First-principles data

HSE06@PBE predicts that the (001) surface of phase V Na2SO4 (15.6 Å thick film) has a calculated smallest valence-to-conduction band gap at the same k-point of 6.495 eV.
GLLB-SC predicts that Zn5S4Se [Cm] has a calculated smallest valence-to-conduction band gap at the same k-point of 3.292 eV.
In the lab, MgZnO2 (alloy, P63mc) shows a band gap of 4.5 eV (film). PBE+D3(BJ) predicts that the (11-20) surface of MgZnO2 [P3m1] (9.9 Å thick film) has a calculated smallest valence-to-conduction band gap at the same k-point of 2.072 eV.
rev-vdW-DF2 predicts that a two-dimensional crystal of SnSb2S2Te2 [R3m] (2-layer) has a calculated smallest valence-to-conduction band gap at the same k-point of 0.193 eV.
TPSS predicts that a film with its surfaces parallel to the (100) planes of GaAlN2 (~10 Å thick ({11-20} of the parent hexagonal lattice)) has a calculated smallest valence-to-conduction band gap at the same k-point of 2.401 eV.
DFT (PBE) gives the (111) surface of Cs2TeCl6 [Fm-3m] (5.8 Å thick film) a calculated smallest valence-to-conduction band gap at the same k-point of 2.887 eV.
DFT (PBE) gives the (10-10) surface of SnSi5C6 [P31m] (4.8 Å thick film) a calculated smallest valence-to-conduction band gap at the same k-point of 0.598 eV.
DFT (PBE) predicts that the (11-20) surface of Sn2AsI [R-3m] (4.2 Å thick film) has a calculated smallest valence-to-conduction band gap at the same k-point of 1.122 eV.